Computed values

Crystal; Space group; Case; Method; Result; experiment
rhombohedral In2S3; R-3c; -; GGA-PBE; "lattice constant a 6.660 Å; lattice constant c 17.89 Å"; a = 6.561, c = 17.57 Å (diffraction)
rhombohedral CdPbTe2(11-20); R-3m; 6.6 Å film; GGA-PBEsol; electron affinity 4.55 eV; -